| Crystal | Symmetry | System | Method | Remark | Result | measured |
|---|---|---|---|---|---|---|
| PdNi3In2 | P-6m2 | -1% biaxial strain in the (0001) plane | DFT (PBEsol) | - | electronic density of states near the Fermi level (within about 0.2 eV) 0.842 states/eV per atom; ΔE vs. the undeformed cell 3.007 meV/atom; mean in-plane stress (negative in compression) -2.982 GPa | - |
| AuAl | R-3m | - | r2SCAN+D3(BJ) | - | electronic density of states near the Fermi level (within about 0.2 eV) 0.315 states/eV per atom; Fermi velocity averaged over the Fermi surface 11.06 10⁵ m/s; ΔE relative to Cmmm -15.22 meV/atom | - |
| CaTiCd4Sb4 | P2/m | +2.4% uniaxial strain along [010] | PW91 | - | electronic density of states near the Fermi level (within about 0.2 eV) 0.438 states/eV per atom; spin polarisation near the Fermi level 68.71 %; highest spin magnetic moment among all atomic sites 1.344 μ_B | - |
| HfNiGe2Si2 | C2 | on the lattice of TiNiGe2Si2 | DFT (PBEsol) | - | electronic density of states near the Fermi level (within about 0.2 eV) 0.512 states/eV per atom | - |
| FeCoMn2 | F-43m | -2% biaxial strain in the (111) plane | DFT (PBE) | - | electronic density of states near the Fermi level (within about 0.2 eV) 1.063 states/eV per atom; Fermi velocity averaged over the Fermi surface 1.848 10⁵ m/s; spin polarisation near the Fermi level 63.23 %; highest spin magnetic moment among all atomic sites 2.517 μ_B; ΔE vs. the undeformed cell 12.43 meV/atom; mean in-plane stress (negative in compression) -8.872 GPa | - |
| ordered Mg0.5Cd0.5O | P4/mmm | - | rev-vdW-DF2 | doubtful | electronic density of states near the Fermi level (within about 0.2 eV) 0.041 states/eV per atom | - |
| MgPb | Pmma | +3% biaxial strain in the (001) plane | DFT (PBE) | - | electronic density of states near the Fermi level (within about 0.2 eV) 0.431 states/eV per atom; mean in-plane stress (negative in compression) 1.072 GPa | - |
| Cr3B4 | Immm | -1% biaxial strain in the (001) plane | r2SCAN+rVV10 | - | electronic density of states near the Fermi level (within about 0.2 eV) 0.577 states/eV per atom | - |
| ZrNbTi2Si4 | Pmmm | - | BLYP | - | electronic density of states near the Fermi level (within about 0.2 eV) 0.573 states/eV per atom | - |
| SnCuO2 | - | sheet | DFT (r2SCAN) | doubtful | electronic density of states near the Fermi level (within about 0.2 eV) 0.222 states/eV per atom | - |
| GdNiGa2 | Cmmm | - | DFT (PBE) | - | electronic density of states near the Fermi level (within about 0.2 eV) 0.588 states/eV per atom; spin polarisation near the Fermi level -3.85 %; highest spin magnetic moment among all atomic sites 6.806 μ_B | - |
| Mn (elemental manganese) | Im-3m | - | DFT (PBEsol) | not the ground state | electronic density of states near the Fermi level (within about 0.2 eV) 2.068 states/eV per atom; Fermi velocity averaged over the Fermi surface 2.669 10⁵ m/s; spin polarisation near the Fermi level 46.29 %; highest spin magnetic moment among all atomic sites 0.752 μ_B | Mn (I-43m): ordered moment 0.6 μB (for Mn) |
| ZrTaCN | P4/mmm | +1.6% uniaxial strain along [001], other dimensions held | DFT (LDA) | - | electronic density of states near the Fermi level (within about 0.2 eV) 0.345 states/eV per atom; Fermi velocity averaged over the Fermi surface 8.352 10⁵ m/s | - |
| Ti4CoAlN2 | P-6m2 | - | DFT (r2SCAN) | - | electronic density of states near the Fermi level (within about 0.2 eV) 0.731 states/eV per atom | - |
| HfIrSi | P-62m | - | revTPSS | - | electronic density of states near the Fermi level (within about 0.2 eV) 0.452 states/eV per atom | - |
| AgCuAl2 | Fm-3m | - | DFT (PBE) | - | electronic density of states near the Fermi level (within about 0.2 eV) 0.416 states/eV per atom; Fermi velocity averaged over the Fermi surface 9.175 10⁵ m/s; Drude plasma energy ħω_p averaged over directions 8.020 eV; orientationally averaged ρλ figure of merit 7.787 10⁻¹⁶ Ω m² | - |
| Nb2C (niobium hemicarbide) | P-3m1 | at 12 GPa | LAK | - | electronic density of states near the Fermi level (within about 0.2 eV) 0.284 states/eV per atom; Fermi velocity averaged over the Fermi surface 3.705 10⁵ m/s | - |
| Hf4NbN5 | I4/mmm | - | DFT (r2SCAN) | - | electronic density of states near the Fermi level (within about 0.2 eV) 0.278 states/eV per atom | - |
| FeNi | R-3m | - | LDA (VWN) | - | electronic density of states near the Fermi level (within about 0.2 eV) 0.961 states/eV per atom; Fermi velocity averaged over the Fermi surface 3.331 10⁵ m/s; spin polarisation near the Fermi level -52.95 %; highest spin magnetic moment among all atomic sites 2.483 μ_B | FeNi (alloy, Fm-3m): ordered moment 2.6 μB (for Fe, neutron diffuse scattering) |
| rock-salt tin antimonide | Fm-3m | +2% biaxial strain in the (001) plane | DFT (LDA) | - | electronic density of states near the Fermi level (within about 0.2 eV) 0.469 states/eV per atom; Fermi velocity averaged over the Fermi surface 13.05 10⁵ m/s; ΔE vs. the undeformed cell 10.72 meV/atom; mean in-plane stress (negative in compression) 2.876 GPa | - |
| α-zirconium | P6_3/mmc | - | revPBE+SOC | - | electronic density of states near the Fermi level (within about 0.2 eV) 0.992 states/eV per atom | - |
| fcc molybdenum | - | - | DFT (LDA) | - | electronic density of states near the Fermi level (within about 0.2 eV) 1.203 states/eV per atom; Fermi velocity averaged over the Fermi surface 5.740 10⁵ m/s | - |
| Ni2AsBi | P-6m2 | +1.5% biaxial strain in the (0001) plane | DFT (LDA) | - | electronic density of states near the Fermi level (within about 0.2 eV) 0.646 states/eV per atom; Fermi velocity averaged over the Fermi surface 5.412 10⁵ m/s | - |
| MnAu2 | I4/mmm | - | DFT (LDA) | - | electronic density of states near the Fermi level (within about 0.2 eV) 0.350 states/eV per atom; Fermi velocity averaged over the Fermi surface 7.438 10⁵ m/s; spin polarisation near the Fermi level -7.56 %; highest spin magnetic moment among all atomic sites 3.823 μ_B | ordered moment 3 μB (CaC2 type, for Mn) |